DFT results

compound & space group & case & method & remark & result & experiment \\
\hline
NbW3Se7Te & P3m1 & - & vdW-DF-cx & - & atomic volume 21.0 Å3/atom & - \\
InGa4P5 & I-4m2 & on the lattice of InGa4As5 & r2SCAN & - & theoretical band gap 1.04 eV & - \\
MoYRa$_{2}$O$_{6}$ & Fm-3m & +0.75% isotropic strain within the (001) plane & PET-MAD-S 1.6 (machine-learned potential) & - & atomic volume 15.5 Å3/atom & - \\
anatase TiO$_{2}$ & - & sheared by +4.5% between the [001] and [100] axes & LDA & - & theoretical minimum direct energy gap 2.386 eV & unstrained TiO2 (anatase, I41/amd): smallest direct gap 3.5 eV \\
AlCu$_{2}$BSe$_{4}$ & I-4 & uniaxial strain ε = -1.5% along [001] & HSE06 & - & atomic volume 19.3 Å3/atom & - \\
Cd$_{3}$LiTlO$_{4}$ & Cm & fixed CsLiCd$_{3}$O$_{4}$ cell & HSE06 & - & theoretical band gap 2.32 eV & - \\
AgZnSc$_{4}$Mg$_{4}$ & Cmmm & - & PBEsol & doubtful: it relaxed to a cell whose proportions differ from the given one's by over 8% & lowest optical-branch frequency at the BZ center (negative for an imaginary mode) 51.86 1/cm & - \\
W$_{2}$Ta & Cmme & - & PBEsol & - & atomic volume 16.2 Å3/atom & - \\
V$_{2}$Hf$_{2}$CN$_{2}$ & Imm2 & - & SG4 & - & atomic volume 11.5 Å3/atom & - \\
AlRh$_{3}$ & P4/mbm & - & LDA & - & DOS near E$_{F}$ (about ±0.4 eV) 0.862 states/eV per atom & - \\
In$_{2}$Pb$_{2}$O$_{5}$ & P4/mmm & - & PBEsol & doubtful: two programs disagree under PBEsol & hole conductivity effective mass (directional harmonic mean) 0.821 m0 & - \\
AlAgLaSr & F-43m & - & MACE-MPA-0 (machine-learned potential) & without LO-TO splitting & highest Γ-point phonon frequency 159 1/cm & - \\
VNb$_{5}$CN$_{5}$ & P3m1 & - & PET-OMat-S (machine-learned potential) & - & bulk modulus B$_{0}$ 303 GPa & - \\
ordered Ta$_{0.5}$Nb$_{1.5}$Ni & Amm2 & - & PBEsol & - & DOS near E$_{F}$ (about ±0.4 eV) 0.850 states/eV per atom; isotropic shear modulus μ (Hill approximation) 67.23 GPa; VRH-averaged elastic modulus E 181.7 GPa; maximum zone-centre vibrational frequency of the computational cell 256.0 1/cm; ΔE$_{mix}$ vs. Fmmm Ta$_{2}$Ni and Fmmm Nb$_{2}$Ni -0.899 meV atom⁻¹; polycrystalline Poisson's ratio ν (Hill average) 0.351 & - \\
AgCuAl$_{2}$Te$_{4}$ & I$\bar{4}$, No. 82 & - & PET-OMAD-S (machine-learned potential) & - & atomic volume 28.5 Å3/atom & - \\
Ga$_{2}$Se$_{2}$S & Cm & - & HSE06+D3(BJ) & - & theoretical band gap 1.90 eV & - \\
ZrSn2S3Se3 & P3m1 & -0.75% uniaxial strain along [11-20] & rVV10 & without LO-TO splitting & highest Γ-point phonon frequency 308 1/cm & - \\
Si$_{5}$CGe$_{4}$ & R3m & - & SevenNet-l3i5 (machine-learned potential) & - & lowest optical-branch frequency at the BZ center (negative for an imaginary mode) 58.04 1/cm & - \\
SnTi$_{2}$ & P6$_{3}$/mmc & +3% isotropic strain within the (0001) plane & PBEsol & - & atomic volume 18.6 Å3/atom & unstrained SnTi2 (P63/mmc): volume 17.81 Å³/atom (diffraction) \\
SnLiAs & R-3m & - & r2SCAN & - & atomic volume 22.3 Å3/atom & - \\
ZrTaC & P31m & - & PBEsol & - & E$_{form}$ -0.56 eV/atom & - \\
TiWGe$_{2}$ & P-6m2 & - & PET-OMAD-S (machine-learned potential) & - & lowest optical-branch frequency at the BZ center (negative for an imaginary mode) 140.8 1/cm & - \\
Nb2RuMo & C2/m & - & HSE06 & - & E$_{form}$ -0.16 eV/atom & - \\
CaRbCl$_{3}$ & Pm-3m & - & GW (G0W0 from HSE06) & - & theoretical minimum direct energy gap 8.332 eV & - \\
Si$_{2}$C$_{3}$ & I-4m2 & external pressure of 2.5 GPa & GFN1-xTB (tight binding) & - & theoretical minimum direct energy gap 2.335 eV & - \\
Ca$_{3}$BAsO$_{3}$ & P6$_{3}$/mmc & - & r²SCAN+D4 & doubtful & electron effective mass m* 0.29 m0 & - \\
Nb$_{2}$TaN$_{5}$ & Cmc2$_{1}$ & - & HISS & - & theoretical minimum direct energy gap 2.554 eV & - \\
Sn$_{3}$Zn$_{3}$Sb$_{4}$P$_{2}$ & Cm & - & PBEsol & doubtful: it relaxed to a cell whose proportions differ from the given one's by over 8% & atomic volume 27.7 Å3/atom & - \\
Al$_{3}$Ga$_{4}$PAs$_{6}$ & R3m & - & r2SCAN & without LO-TO splitting & highest Γ-point phonon frequency 410 1/cm & - \\
TiSi & Cmcm & - & CHGNet 0.3.0 (machine-learned potential) & - & lowest optical-branch frequency at the BZ center (negative for an imaginary mode) 108.1 1/cm & - \\
AlInSe$_{3}$ & R3c & - & HLE17 & - & electron effective mass m* 0.07 m0 & - \\
Cu2Sb-type MnAlGe & P4/nmm & +2% uniaxial strain along [001], other dimensions held & PBEsol & - & DOS near E$_{F}$ (about ±0.2 eV) 0.546 states/eV per atom; largest atomic spin magnetic moment 1.943 μ_B; ΔE vs. the undeformed cell 4.528 meV atom⁻¹ & unstrained MnAlGe (P4/nmm): ordered moment 1.4 μB (powder, for Mn, neutron diffraction) \\